Calculations on NaKSe (F-43m) with r²SCAN yield a calculated minimum vertical band gap of 2.569 eV. Calculations on NbHfO4 (Pc) with PET-OMat-S (machine-learned potential) yield an average volume per atom of 11.5 Å^3/atom. With GGA-PBEsol, we obtain for TeSe (P1) (P1-type order, 67% pairs of dissimilar atoms) an average volume per atom of 27.8 Å^3/atom. With r²SCAN, we obtain for MoW2S9 (Cmmm) a density of states within about 0.4 eV of the Fermi energy of 0.520 states/eV per atom. Calculations on ScTaBe2Si2 (P-3m1) (at 4 GPa) with SevenNet-0 (machine-learned potential) yield an average volume per atom of 13.1 Å^3/atom. With PBE+D3, we obtain for Si5C3Ge2 (Cm) (ε_[001] = +1.2%, uniaxial) a density of states within about 0.2 eV of the Fermi energy of 0.189 states/eV per atom. Calculations on NbTaP2 (Imm2) with GGA-PBE yield a ΔEf of -0.99 eV per atom. With GGA-PBE, we obtain for cubic STO a ρ of 4.972 g/cm³, an avg. NN distance rNN of 2.135 Å, a lattice constant a of 3.942 Å and an average nearest-neighbor distance at the 12-coordinate Sr site of 2.788 Å. Measurements on it find a density of 5.12 g/cm³ (tausonite, cubic perovskite) and a = 3.905 Å (cubic perovskite, bulk). With r2SCAN+rVV10, we obtain for ReSTe (R3m) a density of states within about 0.2 eV of the Fermi energy of 0.724 states/eV per atom and a mean Fermi velocity ⟨vF⟩ of 3.321 10⁵ m/s. With GGA-PBEsol, we obtain for PbZr2CGe2 (I-4m2) a ρ of 6.922 g/cm³, an avg. NN distance rNN of 2.480 Å, a lattice constant a of 3.285 Å, a c-axis lattice parameter of 24.32 Å and an average nearest-neighbor distance at the 4-coordinate Pb site of 3.015 Å. Calculations on AlGaAg2S4 (I-4) (biaxially strained by +1.6% in the (001) plane) with GGA-PBEsol yield an out-of-plane strain normal to (001) of -2.376 %. Calculations on alpha-Si3N4 (P31c) (+3% biaxial strain in the (11-20) plane, other dimensions held) with GGA-PBEsol yield a calculated minimum vertical band gap of 4.393 eV. As measured, unstrained Si3N4 (P31c) has an optical gap of 5.6 eV (powder, diffuse reflectance edge). Calculations on NiCoHfSi2 (I-4m2) (+3.6% biaxial strain parallel to (110), zero out-of-plane strain) with RPBE yield a density of states within about 0.2 eV of the Fermi energy of 0.592 states/eV per atom, a spin polarization P close to the Fermi level of 5.44 % and a max. atomic spin moment ms of 0.560 μ_B. With PET-OMat-S (machine-learned potential), we obtain for NbTa6C7 (Immm) an average volume per atom of 11.3 Å^3/atom. Calculations on CaNa2OF2 (P4/mmm) with HSE06@PBE yield a calculated band gap Eg of 3.77 eV. With HSE, we obtain for diamond-cubic germanium a calculated band gap Eg of 0.29 eV. With r²SCAN, we obtain for a two-dimensional structure of SnTiZrSe6 (in-plane εxx = εyy = +1.2%) an ionization energy of 6.12 eV. Calculations on Ag4ClI3 (Cm) (at 0.5 GPa) with GGA-PBEsol yield an average volume per atom of 30.9 Å^3/atom. Calculations on a two-dimensional structure of Sn3Se5S (in-plane εxx = εyy = -1%) with GGA-PBE (remark: doubtful) yield an ionization energy of 6.08 eV. Calculations on SnMoS4 (P2/m) with LDA (remark: doubtful: it includes the strain energy of another functional's geometry) yield a ΔEf of -0.56 eV per atom. With rev-vdW-DF2, we obtain for ZnPbS2 (R-3m) (biaxially strained by -4.5% in the (0001) plane) a hole eff. mass (directional harmonic avg.) of 0.389 m0, a strain-induced change in total energy of 31.06 meV atom⁻¹ and a mean in-plane stress σ∥ (positive = tensile) of -4.587 GPa. With PBE+U, we obtain for rock-salt europium(II) oxide (remark: doubtful: the result may owe much to the strain of another method's geometry) a calculated band gap Eg of 0.00 eV. Measurements on it find a band gap of 1.1 eV (rocksalt). Calculations on Pb2MnO4 (Fmmm) with GGA-PBE yield a max. atomic spin moment ms of 2.640 μ_B. Calculations on TiZnCO (R3m) with GGA-PBE yield an incompressibility of 90 GPa. With Stillinger-Weber (force field), we obtain for Zn4Hg4S3Te5 (P3m1) (ε_[1-100] = +2.4%, uniaxial) an average volume per atom of 27.3 Å^3/atom. With PBE+D3(BJ), we obtain for Al8Se5S3 (P3m1) a ρ of 3.151 g/cm³, an avg. NN distance rNN of 2.400 Å, a lattice constant a of 3.660 Å and an average nearest-neighbor distance at the 4-coordinate Al site of 2.441 Å. Calculations on NbVLi2O6 (R-3) with CHGNet 0.3.0 (machine-learned potential) yield an average volume per atom of 10.4 Å^3/atom. With optB88-vdW, we obtain for Pd3As2Se2 (C2/m) ([010], [001] shear strain component = +5.4%) a density of states within about 0.4 eV of the Fermi energy of 0.380 states/eV per atom. With GGA-PBEsol, we obtain for lithium bismuthate (R-3c) (biaxially strained by -3% in the (0001) plane) a lattice constant a of 5.242 Å, a c-axis lattice parameter of 14.65 Å, a ρ of 7.541 g/cm³, an avg. NN distance rNN of 1.893 Å, a shortest Li–neighbor distance in the first coordination shell of 1.842 Å and a maximum first-shell bond length around lithium of 1.842 Å. With LDA, we obtain for B2 ruthenium aluminide (Pm-3m) a density of states within about 0.2 eV of the Fermi energy of 0.792 states/eV per atom and a mean Fermi velocity ⟨vF⟩ of 5.585 10⁵ m/s. With PBE0, we obtain for GeSnO4 (Cmmm) (on the lattice of GeTiO4) a calculated band gap Eg of 3.93 eV. With PET-MAD-S 1.6+D3(BJ) (machine-learned potential), we obtain for Cd4SeTe3 (R3m) an average volume per atom of 33.0 Å^3/atom.